{"compound": "trigonal Cu₂Ni", "space_group": "P-3m1", "system": "+2.25% axial strain in the [11-20] direction", "method": "vdW-DF2", "minimum optical phonon frequency ω_min at the Γ point (imaginary modes negative) [cm-1]": 78.14}
{"compound": "cubic PdZn₄La", "space_group": "F-43m", "method": "GGA-PBEsol", "minimum optical phonon frequency ω_min at the Γ point (imaginary modes negative) [cm-1]": 26.65}
{"compound": "orthorhombic Bi₂In₂PdAg", "space_group": "F222", "method": "PET-OMat-S (machine-learned potential)", "minimum optical phonon frequency ω_min at the Γ point (imaginary modes negative) [cm-1]": 45.03}
{"compound": "tetragonal Cs₂SeF₂Cl₄", "space_group": "I4/mmm", "system": "+2.25% axial strain in the [110] direction", "method": "HSE", "minimum optical phonon frequency ω_min at the Γ point (imaginary modes negative) [cm-1]": -29.14}
{"compound": "orthorhombic Zr₂Lu₃YP₆", "space_group": "Amm2", "system": "+1.5% biaxial strain in (010), no Poisson relaxation", "method": "GGA-PBEsol", "minimum optical phonon frequency ω_min at the Γ point (imaginary modes negative) [cm-1]": 78.30}
{"compound": "CGeSi4", "space_group": "P3m1", "method": "GGA-PBEsol", "minimum optical phonon frequency ω_min at the Γ point (imaginary modes negative) [cm-1]": 80.91}
{"compound": "rhombohedral ordered In₀.₇₅Al₀.₂₅P₀.₇₅Sb₀.₂₅", "space_group": "R3m", "system": "shear strain of +3.38% between the [0001] and [11-20] directions", "method": "BEEF-vdW", "minimum optical phonon frequency ω_min at the Γ point (imaginary modes negative) [cm-1]": 31.56}
{"compound": "monoclinic PbSn₅As₆", "space_group": "Cm", "method": "r²SCAN+D3(BJ)", "minimum optical phonon frequency ω_min at the Γ point (imaginary modes negative) [cm-1]": 38.26}
{"compound": "hexagonal Rh₃BaB₂", "space_group": "P6/mmm", "method": "PET-MAD-S 1.6 (machine-learned potential)", "minimum optical phonon frequency ω_min at the Γ point (imaginary modes negative) [cm-1]": 79.61}
{"compound": "orthorhombic SnZnZrCd", "space_group": "Pmmm", "method": "GGA-PBEsol", "minimum optical phonon frequency ω_min at the Γ point (imaginary modes negative) [cm-1]": 102.2, "λ": 0.266, "mean free path of electrons at room temperature [nm]": 14.17}
{"compound": "B1 scandium monosulfide", "system": "+1.2% axial strain in the [110] direction", "method": "HSEsol", "minimum optical phonon frequency ω_min at the Γ point (imaginary modes negative) [cm-1]": 337.1}
{"compound": "NiGe", "space_group": "P4/nmm", "system": "-1.5% biaxial strain in the (110) plane", "method": "GGA-PBEsol", "minimum optical phonon frequency ω_min at the Γ point (imaginary modes negative) [cm-1]": 121.1}
{"compound": "chalcostibite copper antimony disulfide", "system": "-0.5% axial strain in the [001] direction", "method": "GGA-PBEsol", "minimum optical phonon frequency ω_min at the Γ point (imaginary modes negative) [cm-1]": 30.51, "average κ_L at room temperature [W/m-K]": 3.341, "directionally averaged lattice thermal conductivity at room temperature without isotope scattering [W/m-K]": 3.353, "measured": "unstrained CuSbS2 (Pnma): thermal conductivity 1.5 W/(m K) (300 K)"}
{"compound": "CuAlTe2", "space_group": "I-42d", "system": "-3% biaxial strain in the (100) plane", "method": "HSE", "minimum optical phonon frequency ω_min at the Γ point (imaginary modes negative) [cm-1]": 54.38}
{"compound": "cubic FeBa₂H₆", "space_group": "Fm-3m", "method": "GGA-PBEsol", "minimum optical phonon frequency ω_min at the Γ point (imaginary modes negative) [cm-1]": 102.1}
{"compound": "rhombohedral ordered Si₀.₅Sn₀.₅", "space_group": "R3m", "method": "GGA-PBEsol", "minimum optical phonon frequency ω_min at the Γ point (imaginary modes negative) [cm-1]": 31.30, "average κ_L at room temperature [W/m-K]": 47.79, "κ_L (⊥ c, 300 K) [W/m-K]": 51.00, "c-axis κ_lat at room temperature [W/m-K]": 41.38, "directionally averaged lattice thermal conductivity at room temperature without isotope scattering [W/m-K]": 55.64}